Computed values

| compound | symmetry | system | theory | remark | result | measured |
|---|---|---|---|---|---|---|
| LuScAl2O6 | I-42m | on the lattice of LaScAl2O6 | r²SCAN | without LO-TO splitting | maximum zone-center phonon frequency (no LO-TO splitting) 762 cm^-1 | - |
| Fe2IrNi3Pd2 | Pmm2, no. 25 | - | GGA-PBE | - | spin polarization near the Fermi level -40.19 %; largest atomic spin magnetic moment 3.098 μB | - |
| BNi4Y | P6/mmm, no. 191 | - | PET-OMat-S (machine-learned potential) | - | volume per atom 12.4 Å3/atom | - |
| tetragonal perovskite O3PbTi | - | - | PBEsol0 | - | theoretical E_gap 3.74 eV | - |
| GeSi5N8 | R-3m | +0.75% biaxial strain in the (0001) plane | HSE06@PBE | - | theoretical direct band gap 3.638 eV | - |
| Al6C10Hf3V3 | P-3m1, no. 164 | - | r²SCAN | - | N(E) within ~0.4 eV of EF 0.208 states/eV per atom | - |
| AgTaO3 | Pm-3m | - | r²SCAN | - | volume per atom 12.4 Å3/atom | AgTaO3 (R3c): volume 12.10 Å³/atom (diffraction) |
| La2Sc2Si3 | P-6m2, no. 187 | at 1.5 GPa | r²SCAN | - | lattice parameter a 4.488 Å; cell length c 11.42 Å; ρ 3.768 g/cm^3; average nearest-neighbor distance ⟨dNN⟩ 2.687 Å; average first-shell bond length around the Sc site 2.766 Å | - |
| Al3As4B | Amm2, no. 38 | atomic ordering with Pm symmetry | GGA-PBEsol | - | total-energy difference E − E(ordered Amm2) 0.001 meV/atom | - |
| Fe2NiPt | P2/m, no. 10 | -1.5% equibiaxial strain in (001) | RPBE | - | N(E) within ~0.2 eV of EF 0.822 states/eV per atom; avg. Fermi velocity vF 3.295 10⁵ m/s; spin polarization near the Fermi level -58.23 %; largest atomic spin magnetic moment 2.847 μB | - |
| CoCuNi | I4mm, no. 107 | - | EAM (force field) | - | polycrystalline shear modulus in the Voigt-Reuss-Hill approximation 70.80 GPa; isotropic Young's modulus in the Voigt–Reuss–Hill (VRH) scheme 184.7 GPa; c11 278.8 GPa; c12 64.73 GPa; c13 129.8 GPa; c33 207.7 GPa | - |
| antiperovskite CGaMn3 | - | FM state | GGA-PBEsol | - | N(E) within ~0.4 eV of EF 0.856 states/eV per atom; spin polarization near the Fermi level -26.79 %; largest atomic spin magnetic moment 1.301 μB | CGaMn3 (cubic, Pm-3m): ordered moment 1.8 μB (for Mn, 4.2 K) |
| C2CdMgS6 | R-3, no. 148 | +1% biaxial strain parallel to (0001), zero out-of-plane strain | revTPSS | - | conduction-band effective mass 0.52 m_e | - |
| CuO4Sn2Zn | P4mm, no. 99 | at 4 GPa | r²SCAN | - | N(E) within ~0.2 eV of EF 0.199 states/eV per atom | - |
| HfMg2O6Ti | P4/mmm, no. 123 | - | r²SCAN | - | theoretical E_gap 1.45 eV | - |
| BiHf2KO6 | Amm2, no. 38 | +0.8% equibiaxial strain in (001) | GGA-PBE | - | hole effective mass (harmonic mean over directions) 1.832 m_e; E_strain 1.505 meV/atom; mean in-plane stress σ∥ (positive = tensile) 2.279 GPa | - |